First-principles data

PBEsol gives PdNiGe$_2$ in Pmn2$_1$, orthorhombic (-1% uniaxial deformation along [001]) a cell parameter a of 3.536 Å, a unit-cell edge length b of 5.547 Å, a cell length c of 5.919 Å, a density ρ of 8.878 g/cm3, an average nearest-neighbor distance of 2.403 Å and a shortest Pd nearest-neighbour distance of 2.397 Å.
PBE predicts that Ga4P3As in Cm (-3% uniaxial strain along [010]) has a cell parameter a of 13.08 Å, a unit-cell edge length b of 3.818 Å, a cell length c of 6.868 Å, a density ρ of 4.386 g/cm3, an average nearest-neighbor distance of 2.378 Å and a shortest P nearest-neighbour distance of 2.363 Å.
LDA predicts that Co$_2$Al$_5$ in C2/m, monoclinic (+1.6% (100) biaxial strain) has a cell parameter a of 11.51 Å, a unit-cell edge length b of 2.713 Å, a cell length c of 6.325 Å, a density ρ of 4.467 g/cm3, an average nearest-neighbor distance of 2.469 Å and a shortest Co nearest-neighbour distance of 2.459 Å. As measured, unstrained Co2Al5 (P63/mmc) has a density of 4.329 g/cm³ (X-ray).
PBEsol gives Na$_2$NbNO$_6$ in R32, rhombohedral a cell parameter a of 5.580 Å, a cell length c of 16.09 Å, a density ρ of 2.858 g/cm3 and an average nearest-neighbor distance of 1.674 Å.
PBE+U predicts that Rb$_2$Li$_3$CoO$_4$ in Ibam, orthorhombic has a cell parameter a of 4.982 Å, a unit-cell edge length b of 9.919 Å and a cell length c of 11.39 Å.
PBE gives MgCo$_6$Ge$_6$ in P6/mmm, hexagonal a cell parameter a of 5.067 Å, a cell length c of 7.714 Å, a density ρ of 7.879 g/cm3, an average nearest-neighbor distance of 2.448 Å, a shortest Co nearest-neighbour distance of 2.420 Å and a d$_{max}$ from Co to its first coordination shell of 2.622 Å. Experimentally, MgCo6Ge6 (P6/mmm) has a = 5.071, c = 7.745 Å (diffraction).
PBEsol predicts that ordered In$_{0.4}$Al$_{0.6}$As in C2, monoclinic (-0.5% (001) biaxial strain) has a cell parameter a of 12.97 Å, a unit-cell edge length b of 5.811 Å, a cell length c of 9.198 Å, a density ρ of 4.609 g/cm3, an average nearest-neighbor distance of 2.488 Å and a shortest As nearest-neighbour distance of 2.453 Å.
PBEsol gives TiV3O6 in R3 (+0.5% biaxial strain in the (0001) plane) a cell parameter a of 4.913 Å, a cell length c of 13.96 Å, a density ρ of 5.065 g/cm3, an average nearest-neighbor distance of 1.953 Å, a shortest Ti nearest-neighbour distance of 1.942 Å and a d$_{max}$ from Ti to its first coordination shell of 2.058 Å.
PBEsol predicts that HfTi2NiSi4 in Pm (-2% biaxial strain in the (010) plane) has a cell parameter a of 4.949 Å, a unit-cell edge length b of 3.756 Å, a cell length c of 6.115 Å, a density ρ of 6.561 g/cm3, an average nearest-neighbor distance of 2.433 Å and a shortest Ti nearest-neighbour distance of 2.502 Å.
LDA gives ilmenite-type MgGeO3 in R-3 (-0.75% uniaxial strain along [11-20]) a cell parameter a of 4.920 Å, a cell length c of 13.62 Å, a density ρ of 5.082 g/cm3, an average nearest-neighbor distance of 1.883 Å, a shortest Ge nearest-neighbour distance of 1.851 Å and a d$_{max}$ from Ge to its first coordination shell of 1.948 Å. In experiments on unstrained MgGeO3 (ilmenite, R-3), a = 4.932, c = 13.723 Å (40 K, X-ray powder diffraction) and the density is 4.97 g/cm³.
PBE+D3(BJ) predicts that SnGeSb$_4$Te$_8$ in Cm, monoclinic has a cell parameter a of 27.40 Å, a unit-cell edge length b of 4.284 Å, a cell length c of 7.427 Å, a density ρ of 6.501 g/cm3, an average nearest-neighbor distance of 2.983 Å and a conventional-cell β of 95.24 degrees.
PBE predicts that B8 barium oxide (-0.5% (0001) biaxial strain) has a cell parameter a of 3.793 Å, a cell length c of 6.653 Å, a density ρ of 6.144 g/cm3, an average nearest-neighbor distance of 2.750 Å, a shortest Ba nearest-neighbour distance of 2.750 Å and a d$_{max}$ from Ba to its first coordination shell of 2.750 Å. In the lab, unstrained BaO (rock salt, Fm-3m) shows a density of 5.992 g/cm³ (298 K, X-ray density).
PBEsol predicts that Ga$_3$PAs$_2$ in Pmm2, orthorhombic (+2% (100) biaxial strain) has a cell parameter a of 3.914 Å, a unit-cell edge length b of 12.09 Å, a cell length c of 5.681 Å, a density ρ of 4.817 g/cm3, an average nearest-neighbor distance of 2.419 Å and a shortest P nearest-neighbour distance of 2.393 Å.
rev-vdW-DF2 predicts that MnMoAs2Cl2 in Cm (+2.4% biaxial strain in the (001) plane) has a cell parameter a of 11.93 Å, a unit-cell edge length b of 3.373 Å, a cell length c of 5.829 Å, a density ρ of 5.264 g/cm3, an average nearest-neighbor distance of 2.459 Å and a shortest As nearest-neighbour distance of 2.404 Å.
PBEsol predicts that strontium nickel molybdate in Fm$\bar{3}$m, cubic has a cell parameter a of 7.814 Å, a density ρ of 5.930 g/cm3, an average nearest-neighbor distance of 2.089 Å, a shortest Ni nearest-neighbour distance of 1.996 Å and a d$_{max}$ from Ni to its first coordination shell of 1.996 Å.
LDA predicts that CsPbFBr2 in P4/mmm (-2.25% uniaxial strain along [110]) has a cell parameter a of 5.890 Å, a cell length c of 4.640 Å, a density ρ of 5.357 g/cm3, an average nearest-neighbor distance of 2.856 Å, a shortest Br nearest-neighbour distance of 2.945 Å and a d$_{max}$ from Br to its first coordination shell of 2.945 Å.
PBEsol predicts that Cr3MnSe4 in P2/m (+3.6% uniaxial strain along [100]) has a cell parameter a of 6.107 Å, a unit-cell edge length b of 3.543 Å, a cell length c of 6.140 Å, a density ρ of 6.585 g/cm3, an average nearest-neighbor distance of 2.535 Å and a shortest Se nearest-neighbour distance of 2.512 Å.
PBE gives CoPt$_3$GeSi$_3$ in Pm, monoclinic (+2% (010) biaxial strain) a cell parameter a of 5.618 Å, a unit-cell edge length b of 3.486 Å, a cell length c of 6.125 Å, a density ρ of 11.09 g/cm3, an average nearest-neighbor distance of 2.397 Å and a shortest Ge nearest-neighbour distance of 2.385 Å.
PBEsol predicts that InTaO$_2$ in R$\bar{3}$m, rhombohedral (external pressure of 10 GPa) has a cell parameter a of 2.895 Å, a cell length c of 21.19 Å, a density ρ of 10.62 g/cm3, an average nearest-neighbor distance of 2.280 Å, a shortest In nearest-neighbour distance of 2.806 Å and a d$_{max}$ from In to its first coordination shell of 2.895 Å.
PBEsol predicts that a sheet of Zr$_2$Sn$_2$SSe$_7$ (in-plane uniaxial ε = +2.4%, ⊥ shortest lattice translation) has a cell parameter a of 7.345 Å, a unit-cell edge length b of 13.62 Å, an average nearest-neighbor distance of 2.639 Å, a z$_{max}$ − z$_{min}$ of the atomic positions of 3.215 Å, a shortest S nearest-neighbour distance of 2.538 Å and a d$_{max}$ from S to its first coordination shell of 2.592 Å.
PBEsol gives Ru$_6$Ge$_2$Si in P$\bar{6}$, hexagonal (+1% (0001) biaxial strain) a cell parameter a of 6.198 Å, a cell length c of 3.783 Å, a density ρ of 10.29 g/cm3, an average nearest-neighbor distance of 2.422 Å, a shortest Ru nearest-neighbour distance of 2.337 Å and an out-of-plane strain normal to (0001) of -0.909 %.
PBEsol gives zirconium dodecaboride in Fm$\bar{3}$m, cubic a cell parameter a of 7.371 Å, a density ρ of 3.665 g/cm3 and an average nearest-neighbor distance of 1.760 Å. In experiments on ZrB12 (Fm-3m), a = 7.408 Å and the density is 3.611 g/cm³ (UB12 type, powder, X-ray density).
PBE gives CdMg$_3$S$_2$Se$_2$ in P3m1, trigonal (external pressure of 8 GPa) a cell parameter a of 4.006 Å, a cell length c of 13.02 Å, a density ρ of 3.739 g/cm3 and an average nearest-neighbor distance of 2.429 Å.
PBE+U gives Na$_4$MnFe$_3$O$_8$ in P2/m, monoclinic a cell parameter a of 5.252 Å, a unit-cell edge length b of 6.196 Å, a cell length c of 5.667 Å and a conventional-cell β of 107.2 degrees.